Calculated properties

formula; symmetry; case; functional; result; lab value
Pt3Ta; Fm-3m; -; r2SCAN+SOC; V/N 15.9 A^3/atom; Pt3Ta (Pmmn): volume 15.39 Å³/atom (diffraction)
CHf2N4; P-3m1; under biaxial strain of +3% in the (0001) plane; DFT-PBEsol; "strain-induced change in total energy 20.02 meV/atom; mean in-plane stress (negative in compression) 8.604 GPa"; -
GaInLa; P6_3/mmc; -; DFT-PBEsol; average DOS within approximately ±0.2 eV of the Fermi level 0.581 states/eV per atom; -
CoIn3; P4_2/mnm; under biaxial strain of -0.8% in the (100) plane; PET-MAD-S 1.6 (machine-learned potential); V/N 20.2 A^3/atom; unstrained CoIn3 (P42/mnm): volume 20.70 Å³/atom (diffraction)